First-principles data

1. MgZn$_{2}$O$_{3}$ in #119: AM05 calculated band gap E$_{g}$ 1.6 eV; vs measured: MgZn2O3 (alloy, P63mc): band gap = 3.99 eV (film, optical transmission)
2. MoGa in Cmcm: DFT-r2SCAN calculated band gap E$_{g}$ 0.0 eV